DFT results

According to r2SCAN+D4, orthorhombic PtGe has a volume of 16.3 Å³ per atom. In the lab, PtGe (Pnma) shows a volume of 16.08 Å³/atom (diffraction).
According to revPBE, Na2Zn3(SeO3)4 in C2/c, #15 has a lattice constant a of 13.285 Å, a lattice constant b of 6.901 Å, a lattice constant c of 15.125 Å and a cell angle β of 89.79 degrees.
According to PET-OMat, harmonic, on a structure that the potential relaxed and DFT didn't, monoclinic Ga2S3 in Cc (remark: without LO-TO splitting) has a highest zone-center phonon of 388 cm⁻¹. In experiments on it, the highest zone-centre phonon is 407 cm⁻¹ (powder, Raman scattering).
According to PBE0, fluorite CaF2 (remark: without LO-TO splitting) has a highest zone-center phonon of 318 cm⁻¹. Experiment gives it a highest zone-centre phonon of 320 cm⁻¹ (fluorite, Raman spectroscopy).
According to RPBE, δ′-LiAl3 in Pm-3m, #221 has a formation energy of -0.09 eV per atom.
At the BEEF-vdW level, LiN3 in C2/m, #12 shows a formation energy of -0.11 eV per atom. Experimentally, LiN3 (C2/m) has a formation enthalpy of 2.6 kcal/mol, or 0.0282 eV/atom (298 K).
At the revTPSS level, beta-brass (CuZn) shows a formation energy of -0.11 eV per atom. Experiment gives it a formation enthalpy of -23.45 kJ/mol (β′, 298 K).
According to r2SCAN+rVV10, YAuGe in P63mc, #186 has a formation energy of -0.93 eV per atom.
According to G0W0 from HSE06, beta-Ga2Se3 in Cc (on the r2SCAN structure) has a calculated least direct gap of 2.65 eV. Experiment gives it a band gap of 1.98 eV (β, 300 K, electrical).
At the BLYP level, LiI in Fm-3m, #225 shows a bulk modulus of 17 GPa. Measurements on LiI (Fm-3m) find a bulk modulus of 17.2 GPa (rocksalt, 298 K, isothermal, from compiled compressibilities).
According to rev-vdW-DF2, lawrencite (FeCl2) in R-3m, #166 has a formation energy of -0.86 eV per atom. When FeCl2 (R-3m) is measured, the formation enthalpy is -341.8 kJ/mol (298 K, review of thermochemical data).
According to vdW-DF3-opt2, δ-NbNi3 has a lattice constant a of 4.226 Å, a lattice constant b of 5.079 Å and a lattice constant c of 4.523 Å. Measurements on it find a = 4.25, b = 5.11, c = 4.54 Å (diffraction, on the paper's own axes).
At the r2SCAN+D4 level, W5B21 in P63/m shows a bulk modulus of 298 GPa.
According to HSE06, Sc2Al in P63/mmc, #194 has a volume of 21.3 Å³ per atom.
At the r²SCAN level, Cs2ZnGe3Se8 in P212121 shows a lattice constant a of 7.634 Å, a lattice constant b of 13.046 Å and a lattice constant c of 17.853 Å. As measured, Cs2ZnGe3Se8 (P212121) has a = 7.576, b = 12.619, c = 17.654 Å (293 K, diffraction, on the paper's own axes).
According to LAK, ThOSe in P4/nmm has a calculated band gap of 1.62 eV. When it is measured, the band gap is 1.65 eV (single crystal, single-crystal optical absorption).
According to HSE06, corrected for spin-orbit coupling, Cs2W3O9(TeO3) in P63, #173 has a formation energy of -1.99 eV per atom.
At the AM05 level, cubic NbN shows an elastic constant C33 of 748 GPa, an elastic constant C44 of 80.9 GPa and an elastic constant C66 of 80.9 GPa. Experimentally, it has a C44 of 117 GPa (295 K, neutron scattering).
According to rev-vdW-DF2, cubic BaF2 in Fm-3m, #225 has a calculated band gap of 6.57 eV. Experiment gives BaF2 (Fm-3m) a band gap of 10.6 eV (probably a direct gap, at 298 K, by two-photon absorption).
According to PBE+D3, YbAgGe in P-62m has an isotropic shear modulus of 37.1 GPa, an isotropic Young's modulus of 95.9 GPa, an isotropic Poisson's ratio of 0.293, an elastic constant C11 of 116 GPa, an elastic constant C12 of 47.2 GPa and an elastic constant C13 of 65.8 GPa. Experiment gives it a C11 of 61.8 GPa (ZrNiAl type, single crystal, 4.2 K, ultrasonic phase comparison).
At the MS2 level, CeVO4 in I41/amd, #141 shows a spin moment of Ce of 0.88 μB.
At the AM05 level, TbB4 in P4/mbm, #127 shows an elastic constant C33 of 452 GPa, an elastic constant C44 of 119 GPa and an elastic constant C66 of 134 GPa.
At the optB88-vdW level, MnAl2O4 spinel shows a formation energy of -2.85 eV per atom. In experiments on it, the formation enthalpy is -2100.4 kJ/mol (cubic, 298 K).
According to HSEsol, AlB2-type MgB2 in P6/mmm has a Debye temperature of 1074 K. When it is measured, the Debye temperature is 1050 K (calorimetric, specific heat).